crystal & space group & system & functional & remark & result & observed \\
\hline
lutetium vanadate & Cmcm, No. 63 & - & r²SCAN & - & calculated largest spacing between adjacent energy levels near the Fermi level 3.621 eV; calculated E$_{LUMO}$ − E$_{HOMO}$ 3.621 eV & LuVO4 (I41/amd): band gap = 3.79 eV (normal-incidence reflectance maximum) \\
RhNi$_{3}$ & Pm$\bar{3}$m, No. 221 & - & PET-OMat-S (machine-learned potential) & - & formation energy 0.04 eV/atom & - \\
InCu$_{7}$O$_{4}$ & C2/m, No. 12 & point defect $\mathrm{N_{O}}$ (3-fold site), 8.33% N-doped & GGA-PBEsol & - & calculated E$_{LUMO}$ − E$_{HOMO}$ 0.000 eV & - \\
CrCoGe & P6$_{3}$/mmc, No. 194 & - & r²SCAN & - & electronic DOS in a window of about ±0.4 eV centered on the Fermi energy 0.567 states/eV per atom; spin polarisation near the Fermi level 23.82 %; maximum atom-resolved spin moment 2.877 μ_B & - \\
In$_{5}$AlAs$_{2}$P$_{4}$ & P1, No. 1 & - & HSE & - & density 4.737 g/cm³; mean NN distance 2.489 angstrom; cell length a 7.195 angstrom; b-axis length 7.195 angstrom; unit-cell parameter c 7.994 angstrom; mean nearest-neighbour (NN) distance of arsenic for a coordination number of 4 2.592 angstrom & - \\
ZnGeAs2 & P-4m2 & Bi substituting for Ge, 1 in 8 & LDA & - & electronic DOS in a window of about ±0.4 eV centered on the Fermi energy 0.139 states/eV per atom & - \\
Y$_{5}$S$_{7}$ & C2/m, No. 12 & point defect $\mathrm{Br_{S}}$ (site 2 of 4), substituted fraction x = 1/21 & r²SCAN & - & energy of substitution 1.12 eV & - \\
YPt$_{4}$Ge & - & (001) slab, film thickness ~14 Å, plane indexed on the ordered lattice, Lu replacing the outermost Y atoms & HISS & - & workfunction 4.13 eV & - \\
ordered Mg$_{0.4}$Zn$_{0.6}$Se$_{0.8}$Te$_{0.2}$ & R3m, No. 160 & (11$\bar{2}$0) slab, t$_{film}$ = 4.1 Å & SOGGA & - & calculated band gap 2.46 eV & - \\
WV3SeTe7 & Cm & - & r²SCAN & - & electronic DOS in a window of about ±0.4 eV centered on the Fermi energy 0.272 states/eV per atom; spin polarisation near the Fermi level 33.41 %; maximum atom-resolved spin moment 1.262 μ_B & - \\
Zr$_{4}$CN & I4$_{1}$md, No. 109 & (110) slab, t$_{film}$ = 10.8 Å & optB88-vdW & - & workfunction 3.15 eV & - \\
ordered BaMnAl$_{0.5}$In$_{2.5}$ & I4/mmm, No. 139 & - & PBEsol+SOC & not the ground state & electronic DOS in a window of about ±0.4 eV centered on the Fermi energy 0.575 states/eV per atom; maximum atom-resolved spin moment 1.894 μ_B; largest magnitude of the atomic orbital moment μ$_{L}$ 0.021 μ_B & - \\
HfTiAuCu & P4mm, No. 99 & (110) slab, t$_{film}$ = 6.9 Å & r²SCAN & - & electronic DOS in a window of about ±0.2 eV centered on the Fermi energy 0.708 states/eV per atom & - \\
stannous sulfide & P4/m, No. 83 & - & HSE & - & calculated largest spacing between adjacent energy levels near the Fermi level 0.850 eV; calculated E$_{LUMO}$ − E$_{HOMO}$ 0.850 eV & SnS (herzenbergite, Pnma): band gap = 1.1 eV (indirect) \\
Hf$_{3}$Ta$_{4}$NbC$_{8}$ & P2/m, No. 10 & point defect $\mathrm{B_{C}}$ (next to 3 Hf, 1 Nb and 2 Ta), substituted fraction x = 1/16 & PET-OMat-S (machine-learned potential) & - & energy of substitution 0.46 eV & - \\
Ca4Al6O13 & I-43m & Nb substituting for Al, 1 in 12 & BEEF-vdW & - & calculated largest spacing between adjacent energy levels near the Fermi level 3.195 eV; calculated E$_{LUMO}$ − E$_{HOMO}$ 1.084 eV & - \\
Hf$_{4}$IrZn$_{3}$ & Pmmm, No. 47 & point defect $\mathrm{Zn_{Hf}}^{0}$ (next to 8 Zn), 32-atom supercell, referenced to the pure elements & HSE & doubtful: it includes the strain energy of another functional's geometry & formation energy 0.35 eV & - \\
AgHg2AlS4 & I-42m & - & LDA & doubtful: it includes the strain energy of another functional's geometry & formation energy -0.55 eV/atom & - \\
HfNbMn$_{2}$ & P4/mmm, No. 123 & - & MVS & - & net magnetic moment μ 0.56 μB per atom & - \\
Cs$_{2}$RhF$_{4}$Cl$_{2}$ & I4/mmm, No. 139 & point defect $\mathrm{Cl_{i}}^{0}$, 36-atom supercell, referenced to the pure elements & HSE & doubtful: it includes the strain energy of another functional's geometry & formation energy 1.47 eV & - \\
In2GeS & I-42d & (110) surface, 8.5 Å film & GGA-PBEsol & - & electron affinity 3.96 eV & - \\
SrCa$_{2}$Ga$_{2}$ & P4/mbm, No. 127 & point defect $\mathrm{La_{Sr}}$, substituted fraction x = 1/6 & MS1 & doubtful: it includes the strain energy of another functional's geometry & energy of substitution -0.07 eV & - \\
ordered W$_{0.5}$Mo$_{0.5}$STe & R3m, No. 160 & point defect $\mathrm{Bi_{Mo}}$, substituted fraction x = 1/4 & TASK & doubtful: the moment doesn't fit the electron count, so bands are partly filled on this k-mesh & cell spin magnetic moment 0.558 μ_B; maximum atom-resolved spin moment 0.100 μ_B & - \\
TaNb$_{2}$HfO$_{8}$ & Pmmm, No. 47 & - & SevenNet-0 (machine-learned potential) & - & average volume per atom 12.4 Å³/atom & - \\
Sc5Ge3 & Fmmm & neutral Ge vacancy (9-fold site), 32-atom cell, Ge-rich & GGA-PBEsol & - & formation energy 3.00 eV & - \\
Cu3AgSb4 & Cm & - & PET-OMat-S (machine-learned potential) & doubtful & mixing enthalpy with respect to Cmcm AgSb and Cmcm CuSb 20.44 meV atom⁻¹ & - \\
ordered Ge$_{0.5}$Si$_{0.5}$O$_{2}$ & P$\bar{4}$2$_{1}$m, No. 113 & - & MACE-MPA-0 (machine-learned potential) & - & formation energy -2.27 eV/atom & - \\
nickel monotelluride & R3m, No. 160 & point defect $\mathrm{Se_{Te}}$, substituted fraction x = 1/15 & HSE & - & energy of substitution 0.01 eV & - \\
MnCo$_{5}$Ga$_{4}$ & P4/mmm, No. 123 & (110) slab, t$_{film}$ = 8.0 Å & HSE & - & net magnetic moment μ 1.15 μB per atom & - \\
Ta$_{4}$WCr & P4/mmm, No. 123 & (110) slab, t$_{film}$ = 4.5 Å & GGA-PBEsol & - & workfunction 4.63 eV & - \\
BaPt2Zn4 & - & (100) film, about 8 Å thick (on the ordered crystal's own axes), with Ga for the outermost Zn & GGA-PBEsol & - & workfunction 3.92 eV & - \\
Bi$_{4}$Sb$_{2}$SeTe$_{8}$ & P3m1, No. 156 & point defect $\mathrm{Se_{Te}}^{0}$ (site 6 of 8), 45-atom supercell, referenced to the pure elements & rVV10 & - & formation energy -0.19 eV & - \\